At the DFT (PBEsol) level, VCrFeSi(110) in F-43m, #216 (8.0-Å-thick slab) shows a magnetic moment per atom of 0.4 μB per atom.
According to DFT (PBEsol), CoNiCu5 in C2/c, #15 has a mean atomic volume of 11 Å³ per atom.
At the hybrid DFT (HSE06) level, TiVO4(010) in P21/m, #11 (3.7-Å-thick slab) shows an average nearest-neighbor distance of 1.780 Å, a film thickness measured between the outermost atomic centers of 2.399 Å and a minimum distance between any two atoms of 1.758 Å.
According to hybrid DFT (HSE06), NbVB(001) in I4/mmm, #139 (13.0-Å-thick slab) (remark: doubtful: it includes the strain energy of another functional's geometry) has a surface formation energy of 3.3 J m-2.
At the hybrid DFT (HSE06) level, orthorhombic ruthenium diboride(100) (5.7-Å-thick slab) shows a DOS near EF (about ±0.2 eV) of 0.218 states/eV per atom.
At the LAK level, a neutral vacancy on the Sc sublattice (site 2 of 3) in Sc6InAlN8 in P-42m, #111 (32-atom host supercell, chemical potentials taken from the elemental phases) (remark: doubtful: it includes the strain energy of another functional's geometry) shows an E_f of 9.2 eV.
According to DFT (PBEsol), a neutral vacancy on the W sublattice (next to 10 Si) in W3Mo2GeSi9 in Fmm2, #42 (periodic cell with 45 atoms) has a DOS near EF (about ±0.4 eV) of 0.141 states/eV per atom.
At the r2SCAN+D3(BJ)-ATM+SOC level, the (101) surface of Nb2Pt in I4/mcm (10.0 Å film) shows a DOS near EF (about ±0.2 eV) of 0.942 states/eV per atom.
According to hybrid DFT (HSE06), a Mn substitutional on Ge in stannite-type copper zinc germanium selenide (sublattice concentration 1/4) has a total spin moment per cell of 3.002 μB and a max. atomic spin moment ms of 4.307 μB.
At the DFT (PBEsol) level, Cd2Ir2AlSn3 in Cm, #8 shows a DOS near EF (about ±0.4 eV) of 0.332 states/eV per atom and a formation energy referenced to the Cmcm phases of CdIrSn2 and CdIrAl2 of -3.768 meV per atom.
According to DFT (LDA), a C substitutional on N (site 3 of 8) in InGa4Al3N8 in Pm, #6 (sublattice concentration 1/16) (remark: doubtful: it includes the strain energy of another functional's geometry) has a ΔE_sub of 4.8 eV.
According to DFT (r2SCAN), CsIn5S8 in C2/m, #12 has an a of 19.19 Å, a unit-cell edge length b of 3.890 Å, a c-axis length of 9.391 Å and a β (conventional cell) of 102.5 °.
According to PBEsol+D3(BJ), MgBe2S3(010) in Cc, #9 (10.9-Å-thick slab) (remark: doubtful: it includes the strain energy of another functional's geometry) has a surface formation energy of 0.9 J m-2.
At the DFT (PBEsol) level, the (010) surface of Sc3GaN4 in C2/m (7.8 Å film) shows an E_vac − E_CBM of 3.0 eV.
At the DFT (PBEsol) level, YRuSb2 in P4/nmm, #129 shows a mean atomic volume of 22 Å³ per atom.
At the DFT (r2SCAN) level, C40 vanadium disilicide shows a mean atomic volume of 13 Å³ per atom. Experimentally, it has a volume of 12.82 Å³/atom (diffraction).
According to hybrid DFT (HSE06), a neutral vacancy on the Ti sublattice in ZrTi2V3C6 in P-1, #2 (24-atom host supercell, chemical potentials taken from the elemental phases) (remark: doubtful: it includes the strain energy of another functional's geometry) has an E_f of 7.2 eV.
At the r2SCAN+SOC level, a neutral vacancy on the Ga sublattice (5-fold site) in Ca2Rh4InGa3 in P-4m2, #115 (periodic cell with 30 atoms) shows a DOS near EF (about ±0.4 eV) of 0.460 states/eV per atom.
At the HISS level, a Sn substitutional on vanadium in 1T-vanadium disulfide (sublattice concentration 1/9) (remark: doubtful) shows a total spin moment per cell of 8 μB.
At the r2SCAN+D4 level, La2BiTe(11-20) in R-3m, #166 (9.2-Å-thick slab) shows a DOS near EF (about ±0.2 eV) of 0.570 states/eV per atom.
At the hybrid DFT (HSE06) level, ScHfCu in P4/nmm, #129 shows a calculated energy gap of 0.0 eV.
At the HSE03 level, a thin (10-10)-oriented layer of CoPt (around 9 Å in thickness) shows a WF of 5.2 eV.
According to hybrid DFT (HSE06), Ge substituting for C in Ti3C2Si in P63/mmc (1 in 16) has a ΔE_sub of 4.4 eV.
According to r2SCAN+SOC, Fr3CuAg2Sb2 in C2/m has a me* of 0.34 m₀.
According to DFT (PBEsol), RuO2 (ruthenium dioxide) in C2/m, #12 has a mean atomic volume of 11 Å³ per atom. As measured, RuO2 (P42/mnm) has a volume of 10.45 Å³/atom (diffraction).
According to MS-PBEl, a Cu substitutional on Ni in L12 Ni3Sn in Pm-3m, #221 (sublattice concentration 1/24) has a DOS near EF (about ±0.4 eV) of 0.648 states/eV per atom.
According to hybrid DFT (HSE06), a Mg substitutional on Cr in KCrS2 (potassium chromium disulfide) in R3m, #160 (sublattice concentration 1/7) has a calculated maximum gap around the Fermi energy of 2.301 eV, a calculated HOMO-LUMO gap of 0.000 eV, a total spin moment per cell of 17 μB and a max. atomic spin moment ms of 3.093 μB.
According to DFT (r2SCAN), a (0001) film of Cr3N2 (about 7 Å thick) has a WF of 5.7 eV.
At the PET-OMat-S (machine-learned potential) level, Sr2IrAuIn4(010) in Amm2, #38 (9.0-Å-thick slab) shows a surface formation energy of 0.7 J m-2.
At the DFT (r2SCAN) level, a Sc substitutional on Ti in TiPd2Au4 in C2/m, #12 (sublattice concentration 1/4) shows an a of 9.185 Å, a unit-cell edge length b of 3.943 Å, a c-axis length of 6.429 Å, a mean dopant-site bond length (CN = 12) of 2.857 Å and a per-atom volume change ΔV/V0 of 0.848 %.
According to HISS+SOC, the (100) surface of Hg5S3Se2 in C2 (9.5 Å film) has a calculated energy gap of 2.2 eV.
According to hybrid DFT (HSE06), a neutral vacancy on the Se sublattice (next to 1 Al) in a sheet of InAlSe3 (periodic cell with 45 atoms) (remark: doubtful) has a valence band maximum below the vacuum level of 6.6 eV.